compound & symmetry & case & method & result & expt. \\
\hline
Fe2ZnGaAl4 & Cmmm & - & r2SCAN & calculated least direct gap 0.47 eV & - \\
NaAlSi & P4/nmm & (001) surface & PBE & work function 2.24 eV & - \\
MnCrO5 & C2/c & - & a learned potential, which relaxed it where DFT didn't & volume, as a learned potential alone relaxes it 11.87 Å³ per atom; formation energy, as a learned potential alone relaxes it -1.524 eV per atom; energy above rivals, as a learned potential alone relaxes it 125 meV per atom & - \\
NiO & P63/mmc & - & HSE06 & calculated least direct gap 4.50 eV; density 6.76 g/cm³ & NiO (Fm-3m): density = 6.8 g/cm³ (crystallised); NiO (R-3m): band gap = 4.0 eV (powder, O K-edge x-ray emission and absorption) \\
LiMnTiBr6 & P-1 & - & r2SCAN+U+rVV10 & density 4.15 g/cm³; energy above competing phases -1 meV/atom & - \\
rubidium calcium trichloride (RbCaCl3) & R-3c & start: r²SCAN & GW (G₀W₀@r2SCAN) & calculated band gap 8.62 eV & - \\
ScRuP & P-62m & - & r2SCAN & volume 14.9 Å³/atom & - \\
CsNiO2 & Cmcm & - & r2SCAN & volume 21.1 Å³/atom & - \\